DFT results

| Compound | Space group | System | measured | Functional | Remark | Result |
|---|---|---|---|---|---|---|
| 2H delafossite copper indium oxide | - | - | CuInO2 (R-3m): volume = 13.60 Å³/atom (diffraction) | r2SCAN+D3(BJ) | - | atomic volume 13.5 A^3/atom |
| ZrCo2 | Fd-3m | - | bulk modulus = 153 GPa | EAM (force field) | - | compression modulus 162 GPa |
| AuGaSeTe | I212121 | - | - | LDA | - | atomic volume 26.1 A^3/atom |
| Cu2CdSnO4 | P-3m1 | P = 15 GPa | - | PBEsol | - | (V − V0)/V0 -11.51 % |
| TiCo2Al | P4/mmm | -4.5% uniaxial strain along [001] | - | EAM (force field) | doubtful: it relaxed to a cell whose proportions differ from the given one's by over 8% | atomic volume 13.9 A^3/atom |
| SrRu2As2 | I4/mmm | ε = -3% along [100], all other strain components zero | unstrained SrRu2As2 (I4/mmm): band gap = 0 eV (a metal, no gap) | LDA | - | calculated band gap 0.00 eV |
| NaLaHf2O6 | Fm-3m | - | - | GW (G₀W₀@PBE) | doubtful: the step to a band edge, which was taken from another method's bands, may not hold here | calculated lowest direct bandgap 4.321 eV |
| GaAlP2 | P2/m | - | - | PET-OMat-S (machine-learned potential) | - | atomic volume 21.3 A^3/atom |